When ZrLi2O3 in Cmmm, no. 65 is calculated with MACE-MPA-0 (machine-learned potential), the formation energy per atom is -2.83 eV atom⁻¹. When ZrLi2O3 (C2/c) is measured, the formation enthalpy is -1760.2 kJ/mol, or -3.0405 eV/atom (298.15 K).

When SnInAgTe3Se in P1, no. 1 is calculated with HSE06, the frequency of the highest optical mode at Γ in the computed cell is 217.4 cm-1 and the ΔE_mix vs. I-4 AgInSnTe4 and I-4 AgInSnSe4 is 5.128 meV atom⁻¹.

When Sn2Ge3S2Te3 in Cm, no. 8 is calculated with r²SCAN (remark: without LO-TO splitting), the highest phonon wavenumber at q = 0 (without LO–TO splitting) is 253 cm-1.

When Ba4AsBr2Cl3 in Imm2 is calculated with PBEsol (remark: doubtful), the directionally averaged hole effective mass (harmonic mean) is 0.755 m0.

When ZnCd5SeS3Te2 in Cm, no. 8 (ε_biax = -3% in the (010) plane) is calculated with HSE06, the theoretical E_g is 1.60 eV.

When InBaP in P3m1, no. 156 (lattice fixed to that of SrInP) is calculated with PBEsol, the theoretical direct gap E_g,dir is 0.633 eV.

When TiMgN2 in R-3m, no. 166 is calculated with B1WC, the theoretical E_g is 1.39 eV.

When TiCu2Al3 in Pm is calculated with HSE06, the density of states within about 0.2 eV of the Fermi energy is 0.292 states/eV per atom.

When 1T-HfS2 in P-3m1 (at 1 GPa) is calculated with GW (G0W0 from r²SCAN), the theoretical E_g is 2.02 eV. Experiment gives HfS2 (P-3m1) at ambient pressure a band gap of 2.0 eV (indirect).

We ran LDA on ZnPb3STe2Se in Pm, no. 6 and found that its average electron effective mass is 0.18 m0.

We ran PBEsol on BN in F-43m, no. 216 ([110]–[001] shear strain: +0.75%) (remark: without LO-TO splitting) and found that its highest phonon wavenumber at q = 0 (without LO–TO splitting) is 1057 cm-1. In the lab, unstrained BN (zinc blende (cubic), F-43m) shows a highest zone-centre phonon of 1056 cm⁻¹ (Raman scattering).

When Ga2LiNaTe4 in I-4, no. 82 is calculated with M06-HF, the theoretical direct gap E_g,dir is 7.034 eV.

We ran PBEsol+D4 on KCs2OI in P4/mmm, no. 123 and found that its directionally averaged hole effective mass (harmonic mean) is 0.851 m0, its polycrystalline shear modulus in the Voigt-Reuss-Hill approximation is 11.04 GPa, its Hill-averaged Young's modulus is 27.81 GPa, its frequency of the highest optical mode at Γ in the computed cell is 198.5 cm-1, its ν_VRH is 0.259 and its longitudinal wave velocity of the polycrystalline aggregate is 2.831 km/s.

When Mg2PbSe4 in I-42m is calculated with LDA, the formation energy per atom is -0.67 eV atom⁻¹.

When MnNb in Pm-3m is calculated with PBEsol (remark: without LO-TO splitting), the highest phonon wavenumber at q = 0 (without LO–TO splitting) is 235 cm-1.

When Al3RuFe2 in P4/mmm, no. 123 is calculated with WC, the net spin moment is 0.25 μ_B/atom.

We ran DD-PBE0 on MgCaS2 in R-3m and found that its theoretical E_g is 4.20 eV.

We ran HSE06 on ScHg2CuSe4 in I-4, no. 82 and found that its formation energy per atom is -0.74 eV atom⁻¹.

We ran PET-OMat-S (machine-learned potential) on Zn2CdMg2Te5 in R3m, no. 160 and found that its bulk modulus is 37 GPa.

We ran r²SCAN on BeCdZn2S4 in R3m (-3% biaxial strain in the (0001) plane) and found that its static k value is 8.5.

We ran LDA on MoGeSi in I4mm, no. 107 and found that its formation energy per atom is -0.39 eV atom⁻¹.

When MoW2Si6 in C222, no. 21 is calculated with PET-OMAD-S (machine-learned potential) (remark: without LO-TO splitting), the highest phonon wavenumber at q = 0 (without LO–TO splitting) is 410 cm-1.

We ran r²SCAN on Zn4SeS2Te in I-4, no. 82 (ε_biax = -2% in the (100) plane) and found that its static k value is 9.4.

When Tl2MgSiS4 in I-42m is calculated with r²SCAN+D3(BJ)-ATM+SOC, the directionally averaged hole effective mass (harmonic mean) is 0.666 m0.

When InBiSe3 in P2_1/m, no. 11 is calculated with r²SCAN, the theoretical E_g is 1.04 eV. Experimentally, InBiSe3 (alloy, R-3m) has a band gap of 0.85 eV (film, optical).

We ran vdW-DF3-opt1 on ZnPtSrBa in R3m, no. 160 (remark: doubtful) and found that its avg. Fermi velocity v_F is 2.960 10⁵ m/s.

When tetragonal SiS2 in I-42d, no. 122 (+0.75% strain applied along the [110] axis) is calculated with AM05, the cell volume per atom is 22.3 A^3/atom. In experiments on unstrained SiS2 (I-42d), the volume is 21.34 Å³/atom (diffraction).

We ran PBEsol on BaCrF6 in R-3m and found that its cell volume per atom is 13.7 A^3/atom. Experimentally, it has a volume of 13.83 Å³/atom (diffraction).

We ran PBEsol on SrAgSCl in P4/nmm (+2.4% uniaxial strain along [001], other dimensions held) (remark: doubtful) and found that its static k value is 41.0.

We ran r²SCAN+D3(BJ) on Sn2S2SeTe in P3m1, no. 156 and found that its unit cell dimension a is 3.802 Å, its cell parameter along the c axis is 12.43 Å, its crystallographic density D_x is 5.419 g/cm3, its ⟨d_NN⟩ is 2.676 Å, its min. Sn–1NN distance is 2.613 Å and its largest Sn–ligand distance in the first coordination shell is 2.895 Å.

We ran r²SCAN on full-Heusler AlCo2Mn (ε_biax = +2.4% in the (111) plane) and found that its lowest zone-center optical phonon frequency (negative if imaginary) is 217.8 cm-1.

We ran WC+SOC on CdBa2H6 in P-3m1, no. 164 (lattice fixed to that of Ba2MgH6) and found that its theoretical E_g is 1.20 eV.